Simulation summary

HSEsol gives BiPb2TaO6 in Pmm2 a computed smallest direct gap of 2.523 eV.
HSE06 hybrid DFT gives GeSi2 in P-3m1 a computed smallest direct gap of 1.734 eV.
r2SCAN meta-GGA gives anti-Ruddlesden-Popper Ba4Sb2O in I4/mmm (+3% uniaxial strain along [110], other dimensions held) a computed smallest direct gap of 0.994 eV.
HSE06@PBE predicts that Ge3Hf3N8 in P-6 has a computed smallest direct gap of 2.908 eV.
HSEsol predicts that K2LiSbCl6 in Fm-3m has a computed smallest direct gap of 4.144 eV.
HSE06@PBE predicts that WMoO4 in P-3m1 has a computed smallest direct gap of 2.010 eV.
Experiment gives unstrained CuScO2 (3-layer polytype, R-3m) an optical gap of 3.88 eV (powder, UV-vis absorption spectra). GLLB-SC predicts that 2H-CuScO2 (-2% biaxial strain in the (0001) plane) has a computed smallest direct gap of 4.741 eV.
PW91 gives a freestanding sheet of GeSe (+1.5% biaxial strain in its plane) a computed smallest direct gap of 1.248 eV.
HSE06@PBE gives WMoO6 in P4/n (+0.5% biaxial strain in the (001) plane) a computed smallest direct gap of 2.022 eV.
Experimentally, unstrained LaLuO3 (perovskite, Pnma) has an optical gap of 5.6 eV. DFT (PBEsol) gives LaLuO3 in P3m1 (-0.75% biaxial strain in the (0001) plane) a computed smallest direct gap of 4.459 eV.
DFT (PBE) predicts that spinel MgRh2O4 has a computed smallest direct gap of 1.100 eV.
DFT (PBEsol) predicts that Pb3TiO5 in I4/mcm (on the lattice of Ba3TiO5) has a computed smallest direct gap of 1.502 eV.
GFN1-xTB (tight binding) gives GeSi5N8 in Pm (-3% biaxial strain in the (010) plane, other dimensions held) a computed smallest direct gap of 4.942 eV.
B3LYP gives AgCd2CCl in P4/mmm (+0.75% shear strain between [100] and [001]) a computed smallest direct gap of 2.033 eV.
Experiment gives PbSnO3 (Fd-3m) a band gap of 2.8 eV (powder, UV-vis diffuse reflectance). DFT-LDA gives PbSnO3 in P4mm a computed smallest direct gap of 2.122 eV.
DFT (PBEsol) predicts that La2YCu3O6 in C2/m (on the lattice of YIn2Cu3O6) has a computed smallest direct gap of 2.380 eV.
DFT (PBEsol) predicts that Ag6Al5GaO12 in P-31m (on the lattice of Ag6Al5InO12) has a computed smallest direct gap of 1.470 eV.
In experiments on AlN (F-43m), the smallest direct gap is 5.93 eV (film, spectroscopic ellipsometry). AM05 gives AlN in F-43m a computed smallest direct gap of 3.982 eV.
HSE06@PBE predicts that Mo4S7Se in Cm (+1.5% uniaxial strain along [010]) has a computed smallest direct gap of 1.872 eV.
Experiment gives Cs2O (R-3m) a smallest direct gap of 2.2 eV (powder, 4.2 K, optical absorption). revPBE+D3(BJ) predicts that anti-CdCl2-type Cs2O has a computed smallest direct gap of 1.674 eV.
HSEsol gives a sheet of CuInTe2 a computed smallest direct gap of 1.527 eV.
PBE+D3(BJ) predicts that Mo4S5Se3 in Pm (-0.8% biaxial strain in the (001) plane) has a computed smallest direct gap of 1.154 eV.
DFT (PBEsol) gives Hf2SnSiO8 in Pmmm a computed smallest direct gap of 1.982 eV.
When unstrained Ta2O5 (Amm2) is measured, the band gap is 4.0 eV (powder, diffuse reflectance). DFT (PBE) gives Ta2O5 in Cmmm (+4.5% uniaxial strain along [001]) a computed smallest direct gap of 2.353 eV.